Compound & Space group & System & Method & Remark & Result & experiment \\
\hline
Heusler TiCo2Al & Fm-3m & +2% uniaxial strain along [001] & LDA & - & DOS within ~0.2 eV of E$_{F}$ 0.859 states/eV per atom; average Fermi velocity 2.424 10⁵ m/s; maximum site-projected spin moment 0.000 Bohr magnetons & unstrained TiCo2Al (Fm-3m): ordered moment 0.35 μB (for Co) \\
tetragonal Fe$_{2}$Ge$_{2}$Y & I4/mmm & +2.25% biaxial strain in the (001) plane, other dimensions held & r2SCAN & doubtful: it relaxed to a cell whose proportions differ from the given one's by over 8% & DOS within ~0.2 eV of E$_{F}$ 0.411 states/eV per atom; spin polarisation of the electronic states near the Fermi level -30.28 %; maximum site-projected spin moment 2.792 Bohr magnetons; E(ε) − E(0) 13.06 meV/atom; average in-plane stress (tensile positive) 5.362 GPa & - \\
cubic Ag$_{3}$Zn & Pm$\bar{3}$m & - & WC & - & DOS within ~0.2 eV of E$_{F}$ 0.267 states/eV per atom; average Fermi velocity 11.74 10⁵ m/s & - \\
orthorhombic Al$_{2}$CoNi & Pmma & +2% biaxial strain in the (010) plane & LDA & - & DOS within ~0.2 eV of E$_{F}$ 0.502 states/eV per atom & - \\
rhombohedral Cl$_{6}$KRh & R$\bar{3}$ & - & rSCAN & doubtful: a missing or small moment may come from starting with too little spin, or none & DOS within ~0.2 eV of E$_{F}$ 1.003 states/eV per atom & - \\
trigonal CoNiPt & P3m1 & - & PBEsol & - & DOS within ~0.2 eV of E$_{F}$ 1.087 states/eV per atom; spin polarisation of the electronic states near the Fermi level -65.73 %; maximum site-projected spin moment 1.949 Bohr magnetons & - \\
monoclinic IrPd$_{3}$Te$_{6}$ & Cm & - & LDA & - & DOS within ~0.2 eV of E$_{F}$ 0.440 states/eV per atom & - \\
cubic AlPt$_{3}$ & Pm$\bar{3}$m & +2% biaxial strain in the (111) plane, other dimensions held & optB88-vdW & - & DOS within ~0.2 eV of E$_{F}$ 0.758 states/eV per atom; average Fermi velocity 3.674 10⁵ m/s; E(ε) − E(0) 17.66 meV/atom; average in-plane stress (tensile positive) 8.856 GPa & - \\
monoclinic Al$_{5}$NiRu$_{4}$ & C2/m & +3% uniaxial strain along [010] & PBEsol & - & DOS within ~0.2 eV of E$_{F}$ 0.542 states/eV per atom; E(ε) − E(0) 10.51 meV/atom; tension-positive uniaxial stress 8.657 GPa & - \\
monoclinic FeNiPdV & P2/m & - & PBEsol+SOC & - & DOS within ~0.2 eV of E$_{F}$ 0.970 states/eV per atom; maximum site-projected spin moment 2.435 Bohr magnetons; highest atom-resolved orbital moment m$_{L}$ in absolute value 0.048 Bohr magnetons & - \\
tetragonal AuNbRh & I4mm & - & revTPSS & - & DOS within ~0.2 eV of E$_{F}$ 0.655 states/eV per atom; average Fermi velocity 3.393 10⁵ m/s & - \\
LaSnO & P4/nmm & - & HSE06 & - & DOS within ~0.2 eV of E$_{F}$ 0.184 states/eV per atom & - \\
monoclinic AgLi$_{5}$Se$_{4}$ & C2/m & - & SCAN & - & DOS within ~0.2 eV of E$_{F}$ 0.113 states/eV per atom & - \\
hexagonal hafnium(IV) telluride & P6$_{3}$mc & -0.8% biaxial strain in the (0001) plane & LDA & - & DOS within ~0.2 eV of E$_{F}$ 0.289 states/eV per atom & - \\
tetragonal AgPt$_{3}$Zn$_{2}$ & P4/mmm & - & WC & - & DOS within ~0.2 eV of E$_{F}$ 0.295 states/eV per atom & - \\
tetragonal Mn$_{4}$Ti$_{5}$W & P4/mmm & at 4 GPa & PBEsol & - & DOS within ~0.2 eV of E$_{F}$ 1.123 states/eV per atom; arithmetic mean of the Voigt and Reuss shear moduli 58.42 GPa; Young's modulus (Voigt–Reuss–Hill average) 160.8 GPa; elastic stiffness constant C$_{11}$ 338.7 GPa; elastic stiffness constant C$_{12}$ 158.2 GPa; elastic stiffness constant C$_{13}$ 159.7 GPa & - \\